First-principles data

Ca2PdAu [Fm-3m] by DFT (PBEsol) → average volume per atom 21.8 Å³ per atom
AgGe₂As₃ [Cc] by SevenNet-0 (machine-learned potential) → average volume per atom 25.2 Å³ per atom
VTaAg₄P₂O₁₂ [Cm] by PET-MAD-S 1.6 (machine-learned potential) → average volume per atom 12.7 Å³ per atom
Cd₂SiF₈ [C2/m] by DFT (PBEsol) → average volume per atom 12.7 Å³ per atom
Na2Cu2ZrS4 [C2/m] by DFT (r2SCAN) → average volume per atom 18.4 Å³ per atom
Ru₅Ta [P6̄2m] by MACE-MPA-0 (machine-learned potential) → average volume per atom 14.6 Å³ per atom
CrNbB₈ [C2/m] by PET-OMat-S (machine-learned potential) → average volume per atom 8.4 Å³ per atom
Al₃Sc₅ [P4/mmm] by DFT (PBEsol) → average volume per atom 20.2 Å³ per atom
Pt₂Ta₃ZrGe₄ [Cm] by hybrid DFT (HSE06) → average volume per atom 16.7 Å³ per atom
In₂Sc₂YN₅ [C2/m] by DFT (PBEsol) → average volume per atom 12.4 Å³ per atom
Pd₆ScGe₂ [P6̄2m] by DFT (PBEsol) → average volume per atom 15.1 Å³ per atom
beta-V₂Mn₂O₇ by DFT (PBEsol) → average volume per atom 12.0 Å³ per atom [experiment: volume 12.85 Å³/atom (diffraction)]
Au₂AgPd₄ [C2/c] by PET-OMAD-S (machine-learned potential) → average volume per atom 15.5 Å³ per atom
HgPd [P2₁3] by PET-MAD-S 1.6 (machine-learned potential) → average volume per atom 18.1 Å³ per atom [experiment: HgPd (P4/mmm): volume 16.91 Å³/atom (diffraction)]
GaAlAu₆Sr₄ [Fmm2] by r²SCAN+SOC → average volume per atom 25.2 Å³ per atom
Ru₈Si [C2/m] by GFN1-xTB (tight binding) → average volume per atom 14.2 Å³ per atom
ordered PbSe₀.₄Te₀.₆ [I4/mmm] by DFT (r2SCAN) → average volume per atom 32.8 Å³ per atom
Cd₂PbSn₂S₅ [C2/m] by DFT (r2SCAN) → average volume per atom 23.4 Å³ per atom
MoBi₂O₆ [C2/m] by PET-OMat-S+D3(BJ) (machine-learned potential) → average volume per atom 13.8 Å³ per atom [experiment: MoBi2O6 (Pca21): volume 13.62 Å³/atom (diffraction)]
AlCo₃Sc₂ [R3̄m] by DFT (PBEsol) → average volume per atom 13.7 Å³ per atom
NbB₄ [C2/m] by PET-OMat-S (machine-learned potential) → average volume per atom 9.2 Å³ per atom
Cu2O [Cmcm] by DFT (r2SCAN) → average volume per atom 13.1 Å³ per atom [experiment: Cu2O (Pn-3m): volume 12.96 Å³/atom (diffraction)]
SnNi₆Te₂ [I4mm] by DFT (PBEsol) → average volume per atom 14.8 Å³ per atom
GaPdZr₂ [P4/mmm] by r²SCAN+SOC → average volume per atom 18.3 Å³ per atom
Ga₂Ni₄ZrHf₃Sb₂ [C2] by SevenNet-l3i5 (machine-learned potential) → average volume per atom 18.4 Å³ per atom
Zn₂SbPI₂ [Pm] by DFT (LDA) → average volume per atom 28.5 Å³ per atom
Hf2ZrNi4Ge2Si2 [Imm2] by r²SCAN+rVV10 → average volume per atom 14.2 Å³ per atom
Sr5N2S2 [C2/m] by PET-OMat-S+D3(BJ) (machine-learned potential) → average volume per atom 24.8 Å³ per atom
GaMg₂Rh₃ [P4/mmm] by DFT (r2SCAN) → average volume per atom 14.3 Å³ per atom
MnSb2 [Pa-3] by CHGNet 0.3.0 (machine-learned potential) → average volume per atom 22.3 Å³ per atom
SbGaS₂Te [Cc] by DFT (PBEsol) → average volume per atom 27.4 Å³ per atom
Al₂Ga₃Y [P3̄m1] by DFT (PBEsol) → average volume per atom 18.2 Å³ per atom